Calculated properties

Q: What does PBEsol give for orthorhombic intermetallic LaAu [Cmcm] (at 2 GPa)?
A: The lattice constant a is 3.892 Å, the lattice constant b is 11.27 Å, the lattice constant c is 4.721 Å, the density is 10.77 g/cm³, the mean distance to the nearest neighbour is 3.082 Å and the shortest distance from Au to its first shell of neighbours is 3.050 Å.
Measurements on LaAu (Cmcm) find a = 3.95, b = 11.2, c = 4.78 Å (on the paper's own axes).